DFT results

Formula, Symmetry, System, measured, Method, Result
monoclinic LiLuI4, P2/c, -, -, r2SCAN+rVV10, volume per atom 35.7 Å3/atom
monoclinic La2VMoO6, P21/c, -, -, r2SCAN+U+rVV10, volume per atom 12.7 Å3/atom
orthorhombic LuCoH3, Cmcm, -, -, r2SCAN, current spin polarization along the optimal direction 0.0 %; maximal altermagnetic spin-splitting energy 0.00 eV; mean altermagnetic spin-splitting energy ⟨ΔE⟩ 0.000 eV
SrHfO3, Pnma, -, "SrHfO3 (Pnma): band gap = 6.1 eV (film, spectroscopic ellipsometry)", r2SCAN, theoretical band-gap energy 4.78 eV
CsCl-type CsAu, Pm-3m, -, density = 7.065 g/cm³ (CsCl type), r2SCAN, theoretical density 7.01 g/cm³; cohesive energy 2.41 eV per atom
La2IrAu, P21/m, -, -, r2SCAN, magnetic moment 0.00 Bohr magnetons per atom
tetragonal CmNi2GeP, I4mm, -, -, r2SCAN, formation energy -0.84 eV per atom
GdRhSi, Pnma, -, -, r2SCAN, volume per atom 18.2 Å3/atom
tetragonal RbPmF4, P4/mmm, -, -, r2SCAN, formation energy -3.97 eV per atom
tetragonal Ba3Lu2O5Te, P4/mmm, -, -, PBE, magnetic moment 0.00 Bohr magnetons per atom
cubic YPd2, Fd-3m, -, -, r2SCAN, magnetic moment 0.00 Bohr magnetons per atom
orthorhombic Mg(N3)2, Ama2, -, -, r2SCAN, formation energy 0.09 eV per atom
Co3PdF12, P-1, -, -, r2SCAN+U, magnetic moment 0.19 Bohr magnetons per atom
CsMoI4, C2/m, -, -, r2SCAN+rVV10, highest magnetic moment on any atom 2.35 μB; saturation magnetization 0.14 T
monoclinic K2CaZrSe4, C2/c, -, -, HSE06, theoretical band-gap energy 2.44 eV
tetragonal Ba2TiVO6, P4/mmm, -, -, r2SCAN, theoretical density 6.25 g/cm³; energy relative to competing phases 48 meV atom⁻¹; cohesive energy 6.22 eV per atom; density of states at the Fermi level 0.16 per eV per atom
monoclinic CoNi2Sn4, C2/m, -, -, r2SCAN, shear modulus 55 GPa; tensile modulus 143 GPa
cubic La3Zn, Pm-3m, (221) slab, -, r2SCAN, work function Φ 2.83 eV
trigonal Zr2TiI6, P-3m1, -, -, HSE06, Eg (HSE06) 0.56 eV
cubic CrFeBe4, F-43m, spin-paired calculation, -, r2SCAN, theoretical density 4.76 g/cm³; cohesive energy 3.95 eV per atom; density of states at the Fermi level 0.72 per eV per atom
tetragonal Fe2Ni2H, P4/mmm, -, -, PBE, magnetic moment 1.26 Bohr magnetons per atom
rhombohedral RbAlPCl7, R3, -, -, PBE, theoretical density 1.66 g/cm³; energy relative to competing phases 33 meV atom⁻¹; cohesive energy 3.13 eV per atom
Cu3CrF12, R-3, -, -, r2SCAN+U, theoretical density 4.16 g/cm³; energy relative to competing phases 15 meV atom⁻¹
orthorhombic LiBeF3, Pnma, -, LiBeF3 (phase not stated): formation enthalpy = -394.8 kcal/mol (298 K), r2SCAN, formation energy -3.19 eV per atom
orthorhombic HgPd2F6, Pmn21, -, -, r2SCAN, theoretical band-gap energy 1.43 eV
tetragonal ordered BaMn2As0.5P1.5, P4mm, -, -, r2SCAN, formation energy -1.03 eV per atom
trigonal TiMnCu2Sn2, P3m1, -, -, r2SCAN, formation energy -0.13 eV per atom
trigonal Zr2Cd4O, P-3m1, -, -, r2SCAN, theoretical density 8.06 g/cm³; energy relative to competing phases 127 meV atom⁻¹; cohesive energy 3.43 eV per atom; density of states at the Fermi level 0.46 per eV per atom
MnIn2GaO6, P-6m2, -, -, r2SCAN, highest magnetic moment on any atom 3.12 μB; saturation magnetization 0.00 T
monoclinic MgP4, P21/c, -, -, "diffusion Monte Carlo on cohesion (with LDA's fixed nodes, against r2SCAN)", change in cohesive energy on going from DFT to diffusion QMC -0.06 eV per atom
cubic Sc3Hf, Pm-3m, -, -, PBE, formation energy 0.08 eV per atom
hexagonal CoNiSi, P-62m, -, -, PBE, magnetic moment 0.00 Bohr magnetons per atom